Simulation summary

Cs₂ZnSnTe₄ [I-42m, No. 121]; HSE12s+SOC; calculated minimum direct band gap: 2.103 eV
RbLi2SbBr6 [R-3]; EV93; m_e*: 1.01 m0
Mn2SnS4 [Cmmm], Br substituting for S (5-fold site), 1 in 16; PBEsol; energy of substitution: 0.0 eV
Ti₂TaNi₂Al₅(100) slab [P4/mbm, No. 127], 12.9 Å thick; PBEsol; calculated band gap: 0.0 eV
Sc₂SnO₂(100) slab [I4/mmm, No. 139], 5.3 Å thick; HSE06; D(E) averaged from about 0.2 eV below to about 0.2 eV above E_F: 0.350 states/eV per atom
distorted 1T-NbTe₂, substitutional Na on the Nb site (Na_Nb) (site 2 of 2), site fraction 1/9; SOGGA; D(E) averaged from about 0.4 eV below to about 0.4 eV above E_F: 0.500 states/eV per atom
spinel HgCr₂O₄; vdW-DF-cx; highest spin magnetic moment among all atomic sites: 2.852 μ_B [measured: ordered moment 1.74 μB (for Cr, assuming a single magnetic phase, at a low temperature, by neutron diffraction, on a polycrystal)]
Hf₂TaSSe₅ [Cm, No. 8], nanosheet, 2-layer stack; r2SCAN+D3(BJ); cleavage energy E_cl: 0.4 J/m2
MgLaPd₂Al(100) slab [P4/nmm, No. 129], 12.8 Å thick; WC; D(E) averaged from about 0.2 eV below to about 0.2 eV above E_F: 0.664 states/eV per atom
La₃MnGaS₇ [P6₃, No. 173]; PBEsol+DMFT (remark: not the ground state); largest screened d-shell local moment in the paramagnetic phase: 4.701 μ_B; maximum short-time (τ = 0) d-shell moment: 4.733 μ_B
Sr₅MgZn₂ [Fmmm, No. 69], neutral Zn on the Mg site (Zn_Mg), 32 atoms per supercell; PBEsol; D(E) averaged from about 0.4 eV below to about 0.4 eV above E_F: 1.125 states/eV per atom
Tl₃WO₃F₃ [R3, No. 146]; r2SCAN; mean atomic volume: 18 A^3/atom
Sr₂Cu₂ZnO₂Se₂(100) slab [I4/mmm, No. 139], 6.0 Å thick; HSE06; calculated band gap: 1.2 eV [measured: bulk Sr2Cu2ZnO2Se2 (I4/mmm): band gap 2.16 eV (powder, diffuse reflectance)]
Rh₃GeBi₂(100) slab [Cmc2₁, No. 36], 5.8 Å thick; PBEsol; D(E) averaged from about 0.2 eV below to about 0.2 eV above E_F: 0.707 states/eV per atom
TiMoCN [P6₃mc, No. 186]; r2SCAN; D(E) averaged from about 0.4 eV below to about 0.4 eV above E_F: 0.399 states/eV per atom; near-E_F spin polarization: -7.56 %; highest spin magnetic moment among all atomic sites: 0.517 μ_B
In3SbS6 [P21/m], (010) surface, 5.8 Å film; r2SCAN+SOC (remark: doubtful: it includes the strain energy of another functional's geometry); E_surf: 0.6 J/m2
Ag₂SnSTe₂(100) slab [Cmc2₁, No. 36], 6.6 Å thick; HSE06; calculated minimum direct band gap: 1.751 eV
SnGeBi₄Te₈, substitutional Zr on the Bi site (Zr_Bi) (site 2 of 2) in a sheet, site fraction 1/8; HSE06; calculated largest eigenvalue gap in the neighborhood of the Fermi level: 1.092 eV; calculated highest occupied to lowest unoccupied eigenvalue gap: 0.000 eV
CsRu2As2 [I4/mmm], (101) surface, 15.5 Å film; PBEsol; work function Φ: 4.0 eV
Ag7Cu2 [R-3], (10-11) surface, 8.3 Å film; HSE06 (remark: doubtful: it includes the strain energy of another functional's geometry); E_surf: 1.0 J/m2
Sr₂Mg₄InGe₃ [P-4m2, No. 115], neutral Mg on the Ge site (Mg_Ge) (4-fold site), 30 atoms per supercell; HISS; D(E) averaged from about 0.4 eV below to about 0.4 eV above E_F: 0.177 states/eV per atom
Li₂AgInCl₆ [R3, No. 146], substitutional Hg on the In site (Hg_In), site fraction 1/4; r2SCAN; unit-cell edge length a: 6.498 angstrom; length of lattice vector c: 17.91 angstrom; average nearest-neighbor distance at the 6-coordinate dopant site: 2.672 angstrom; relative change in volume per atom: 0.228 %
CaAu₂Si₂(100) slab [I4/mmm, No. 139], 10.8 Å thick; HSE06; calculated band gap: 0.0 eV
Ag₄Cu(100) slab [P4/nmm, No. 129], 7.1 Å thick; HSE06; work function Φ: 4.1 eV